Computed values

DFT-PBEsol run on BeHg2Zn2Se5 in I-4m2 finished: computed smallest direct gap = 0.381 eV
AM05 run on Sc₂SeO in R-3m finished: volume = 15.0 Å³/atom
DFT-HSE06 run on Hg₄MgSTe₄ in Imm2, uniaxial strain ε = -2% along [001] finished: computed smallest direct gap = 0.349 eV, energy relative to the unstrained cell = 0.979 meV/atom, uniaxial stress, positive in tension = -0.472 GPa
GFN1-xTB (tight binding) run on SC16 GaAs in Pa-3, under biaxial strain of +1.5% in the (111) plane finished: energy relative to the unstrained cell = 3.099 meV/atom, mean in-plane stress, positive in tension = 1.460 GPa
optB86b-vdW run on IrNi in P4/mmm, on the lattice of IrRh finished: density of states within about 0.2 eV of the Fermi level = 1.583 states/eV per atom, mean Fermi velocity = 3.031 10⁵ m/s, largest spin moment on one atom = 0.000 μB, Drude plasma energy (mean over directions) = 6.401 eV, Drude plasma energy (in the basal plane) = 6.751 eV, Drude plasma energy (along c) = 5.636 eV
DFT (LDA) run on L12 Pt₃Hf in Pm-3m finished: volume = 15.5 Å³/atom; vs measured: Pt3Hf (P63/mmc): volume = 15.83 Å³/atom (diffraction)
DFT-PBEsol run on Ga₆AsP₂Sb₃ in C2/m, same cell size and shape as In₆AsP₂Sb₃ finished: lowest optical phonon at the zone centre (negative if imaginary) = -55.77 cm⁻¹
SCAN+rVV10 run on Si₂Te in Cmcm finished: density of states within about 0.2 eV of the Fermi level = 0.087 states/eV per atom
HSEsol run on CdO in R3m finished: volume = 15.8 Å³/atom; vs measured: CdO (Fm-3m): volume = 12.94 Å³/atom (diffraction)
PET-OMAD-S (machine-learned potential) run on Ta2NbAsB2 in Amm2, on the lattice of Ta2NbAsP2 finished: lowest optical phonon at the zone centre (negative if imaginary) = 44.04 cm⁻¹
QSGW run on MgZnSe2 in P-4m2 finished: computed band gap = 3.75 eV
DFT-HSE06 run on LiNbO3-type TiZnO₃, under biaxial strain of -3% in the (0001) plane finished: computed smallest direct gap = 4.540 eV; vs measured: unstrained TiZnO3 (R-3): band gap = 3.1 eV